Computed values

GGA-PBEsol predicts that Al5 As1 P4 (space group I-4, no. 82) has a C13 of 63.88 GPa, a C33 of 123.8 GPa, a C44 of 57.79 GPa, an isotropic Poisson ratio (VRH) of 0.275, an empirically estimated Vickers hardness of 6.706 GPa and a longitudinal wave velocity of the polycrystalline aggregate of 7.347 km/s.

PBEsol+D3(BJ) gives matlockite-type SrFBr (space group P4/nmm, no. 129) a computed minimum direct energy gap of 4.797 eV.

LAK predicts that rock-salt ScN has an atomic volume of 12 Å^3/atom. Measurements on ScN (Fm-3m) find a volume of 10.94 Å³/atom (diffraction).

PBE0@PBE gives La1 Na1 O6 Zr2 (space group P4/mmm, no. 123) a computed bandgap of 5.7 eV.

r2SCANh predicts that TlMnF3 (space group Pm-3m) (+2.25% uniaxial strain along [001]) has a computed bandgap of 3.8 eV.

GGA-PBE gives Cu9 Mn3 P7 Tm2 (space group Pm, no. 6) a lattice parameter along the a axis of 9.511 Å, a b-axis lattice constant of 3.747 Å, a unit-cell edge length c of 9.525 Å and an interaxial angle β in the conventional cell of 119.9 degrees.

GGA-PBEsol predicts that NaTaS3 (space group R3c) has an electron band mass of 0.51 m_e.

HSE predicts that a freestanding sheet of In2 S1 Se1 (under an in-plane biaxial strain of +1.2%) has a computed bandgap of 2.5 eV.

GGA-PBEsol gives RhCuAl2 (space group P4/mmm) an atomic volume of 13 Å^3/atom.

PET-OMat-S (machine-learned potential) predicts that Mo1 P1 (space group P6₃/mmc, no. 194) has an atomic volume of 15 Å^3/atom. When Mo1 P1 (P-6m2) is measured, the volume is 14.35 Å³/atom (diffraction).

PBE+D3(BJ) predicts that S2 Zr1 (space group P-3m1, no. 164) ((0001) biaxial strain, ε = -0.5%) has an electron band mass of 0.55 m_e.

PET-MAD-S 1.6 (machine-learned potential) predicts that Ti4AlN3 (space group P63/mmc) (+2% biaxial strain in the (0001) plane) has a minimum optical phonon frequency ω_min at the Γ point (imaginary modes negative) of 71.22 cm-1.

r²SCAN gives Ga3 Gd1 O6 (space group R3, no. 146) (remark: doubtful) a hole conductivity effective mass (directional harmonic mean) of 3.013 m_e.

PBE+D3(BJ) gives Al2 Mg1 O6 Sn1 (space group P-3m1, no. 164) ((0001) biaxial strain, ε = -1%) (remark: doubtful: the gap is so narrow that the bands may be crossed or inverted) a computed minimum direct energy gap of 0.093 eV.

r2SCAN+D3(BJ) predicts that AlB7As8 (space group Pmm2) has a ΔHf of 0.4 eV per atom.

GGA-PBEsol predicts that Mg1 O2 Zn1 (space group C2/m, no. 12) (uniaxial strain ∥ [100]: -2.4%) has an electron band mass of 0.28 m_e.

r²SCAN predicts that Ge2 In2 S1 Te4 (space group Cm, no. 8) has a lattice parameter along the a axis of 13.53 Å, a b-axis lattice constant of 5.897 Å, a unit-cell edge length c of 9.416 Å, a density of 5.650 g/cm^3, an avg. NN distance rNN of 2.690 Å and an interaxial angle β in the conventional cell of 134.1 degrees.

DFT-LDA predicts that MgCdZnO3 (space group Cm) (+1% biaxial strain in the (001) plane) has an E_strain of 1.102 meV/atom and a mean biaxial stress (tension positive) of 1.363 GPa.

PET-OMAD-S+D3(BJ) (machine-learned potential) gives Cr1 O3 (space group Ama2, no. 40) an atomic volume of 14 Å^3/atom. In experiments on Cr1 O3 (Ama2), the volume is 14.71 Å³/atom (diffraction).

GGA-PBE predicts that Cd1 Mg1 Se2 (space group P3m1, no. 156) has an atomic volume of 28 Å^3/atom.

DFT-LDA predicts that C3 Hf2 N1 Zr2 (space group R3m, no. 160) has a ΔHf of -1.4 eV per atom.

GGA-PBE predicts that Sr2GaTaO6 (space group I4/m) (-0.5% biaxial strain in the (001) plane) has an electron band mass of 1.40 m_e.

PET-OMAD-S (machine-learned potential) predicts that HfWO5 (space group Pmn21) (-1.5% uniaxial strain along [001]) has an atomic volume of 14 Å^3/atom.

GGA-PBEsol predicts that MnP-type PtGe (space group Pnma) (+1% uniaxial strain along [010]) has an atomic volume of 16 Å^3/atom. Experiment gives unstrained PtGe (Pnma) a volume of 16.08 Å³/atom (diffraction).

WC predicts that La1 O4 Ta1 (space group P-4m2, no. 115) (remark: doubtful: it includes the strain energy of another functional's geometry) has a ΔHf of -3.0 eV per atom.

GFN1-xTB (tight binding) predicts that Al1 Ga3 O6 (space group Cm, no. 8) ((001) biaxial strain, ε = -3%) has an atomic volume of 11 Å^3/atom.

DFT-LDA predicts that Ag1 I1 (space group F-43m, no. 216) (I-4m2 before relaxation) has a computed minimum direct energy gap of 1.047 eV. Experiment gives Ag1 I1 (F-43m) a band gap of 2.8 eV (zincblende).

GGA-PBE gives Al3 In1 O6 (space group R3, no. 146) an electron band mass of 0.37 m_e.

GGA-PBEsol gives NaLiTa2Se6 (space group Cmmm) a DOS within ~0.2 eV of EF of 0.228 states/eV per atom.

r2SCANh gives Al1 In3 P2 Sb2 (space group Amm2, no. 38) a computed minimum direct energy gap of 0.674 eV.

GGA-PBEsol gives Ag1 Cu2 Sn1 (space group Fm-3m, no. 225) a ΔHf of 0.0 eV per atom.

GGA-PBEsol predicts that matlockite-type SmOCl ((110) biaxial strain, ε = +0.8%) has a lattice parameter along the a axis of 3.923 Å, a unit-cell edge length c of 6.761 Å, a density of 6.441 g/cm^3, an avg. NN distance rNN of 2.542 Å, a shortest Sm–X distance (X in the first shell) of 2.285 Å and a maximum first-shell bond length around samarium of 2.285 Å. In experiments on unstrained SmOCl (PbFCl type, P4/nmm), a = 3.982, c = 6.721 Å.